crystal	space group	system	functional	remark	result	experiment
monoclinic Ni3CoB4	Pm	-	PET-OMat-S (machine-learned potential)	-	lowest ω_opt(Γ) (< 0 if imaginary) 177.8 cm⁻¹	-
trigonal CuIn2	P-3m1	P = 4 GPa	PET-MAD-S 1.6 (machine-learned potential)	without LO-TO splitting	maximum zone-center phonon frequency (no LO-TO splitting) 212 cm⁻¹	-
LaScIr4	F-43m	-	PET-OMat-S (machine-learned potential)	without LO-TO splitting	maximum zone-center phonon frequency (no LO-TO splitting) 215 cm⁻¹	-
tetragonal BaSrCl4	P4/mmm	-	LDA	-	isotropic shear modulus μ (Hill approximation) 15.95 GPa; VRH Young's modulus 43.07 GPa; C11 68.00 GPa; C12 41.14 GPa; C13 33.28 GPa	-
α-sodium aluminate	R-3m	ε = +1% along [1-100], all other strain components zero	PBEsol	-	electron band mass 0.39 mₑ	-
trigonal InScN2	P3m1	-	PBE	-	electron band mass 0.20 mₑ	-
trigonal InAl2P3	P3m1	+2.4% [0001]/[1-100] shear strain	GW (G0W0@LDA)	-	calculated electronic band gap 1.80 eV	-
cubic gallium antimonide	-	keeping the AlSb lattice	PET-MAD-S 1.6+D3(BJ) (machine-learned potential)	-	bulk modulus K 45 GPa	unstrained GaSb (F-43m): bulk modulus = 57 GPa
rhombohedral KLiBr3	R-3c	-	PET-OMat-S (machine-learned potential)	-	V/N 29.2 Å3/atom	-
trigonal GaVC2	P3m1	+3.6% biaxial strain parallel to (0001)	PBE	-	density of electronic states g(E) within roughly 0.2 eV on either side of the Fermi level 0.314 states/eV per atom	-
tetragonal Ta2HfC3	I4/mmm	-	PBEsol	without LO-TO splitting	maximum zone-center phonon frequency (no LO-TO splitting) 655 cm⁻¹	-
PbVO3	P4mm	-	r2SCAN	-	largest on-site spin moment 0.985 Bohr magnetons	-
cubic Nb4AlTe8	F-43m	-3% biaxial strain parallel to (111)	r2SCAN	-	density of electronic states g(E) within roughly 0.4 eV on either side of the Fermi level 0.405 states/eV per atom	-
cotunnite-type calcium hydride	Pnma	-	r2SCAN	-	lattice parameter a 5.895 Å; b 3.558 Å; lattice constant c 6.772 Å; theoretical density 1.968 g/cm³; mean nearest-neighbor separation 2.290 Å; minimum nearest-neighbour distance for Ca 2.241 Å	a = 5.945, b = 3.592, c = 6.805 Å (powder X-ray diffraction, on the paper's own axes), density = 1.9 g/cm³ (298 K)
cubic carbon	Fd-3m	-	PBE	-	bulk modulus K 430 GPa	bulk modulus = 442 GPa (diamond)
15R-zinc sulfide	R3m	initial space group R3m, form 2	PBE	-	V/N 20.2 Å3/atom	volume = 19.85 Å³/atom (15-layer polytype, diffraction)
InGaSeTe	R3m	-1.5% biaxial strain in the (0001) plane	LDA	-	V/N 27.6 Å3/atom	-
rhombohedral HfWCSi	R3m	-0.8% biaxial strain parallel to (0001)	PET-MAD-S 1.6 (machine-learned potential)	-	E_strain 1.674 meV per atom; average in-plane stress (tensile positive) -2.370 GPa	-
tetragonal PbSrTa2O6	P4/mmm	-0.75% biaxial strain parallel to (110)	r2SCAN	-	calculated electronic band gap 0.00 eV	-
CsCl-type MgRh	-	-	AM05	-	mean magnitude of the group velocity on the Fermi surface 5.854 10⁵ m/s	-
MoSSe	-	sheet, +1% biaxial strain in its plane	rSCAN	-	ionization potential (IP) 5.84 eV	-
tetragonal PbTiO3	P4mm	-	WC	doubtful: it includes the strain energy of another functional's geometry	energy relative to the R3m phase -4.86 meV per atom	-
orthorhombic AgGaAsCl	I212121	-	MACE-MPA-0 (machine-learned potential)	-	formation energy per atom -0.33 eV/atom	-
monoclinic K2ClBr	C2/m	+2.25% [100]/[010] shear strain	optB88-vdW	-	hole effective mass (harmonic mean over directions) 1.592 mₑ; E_strain 0.987 meV per atom; stress in shear 0.426 GPa	-
CsCrP2Se7	C2	+0.5% uniaxial strain along [100]	PBE	-	magnetic moment per atom 0.27 μ_B/atom	-
Cd8S3Se5	R3m	-	SevenNet-l3i5 (machine-learned potential)	-	V/N 28.5 Å3/atom	-
GeBi2Te4	-	sheet	PBE	-	calculated electronic band gap 0.33 eV	-
CoGe	R-3m	+1% biaxial strain in the (11-20) plane	PBE	-	calculated electronic band gap 0.00 eV	unstrained CoGe (P213): band gap = 0 eV (metallic, no gap)
trigonal AlB3N3As	P3m1	-	PET-OMat-S (machine-learned potential)	doubtful: it includes the strain energy of another functional's geometry	formation energy per atom -0.72 eV/atom	-
CdMg5O6	P3m1	at 8 GPa	PBE	-	calculated minimum direct energy gap 1.290 eV	-
CuCrPbO4	C2/m	-	r2SCAN	-	magnetic moment per atom 0.00 μ_B/atom	-
orthorhombic CuAuBrI	Pmm2	P = 6 GPa	PBEsol	doubtful	b 4.058 Å; lattice constant c 6.023 Å	-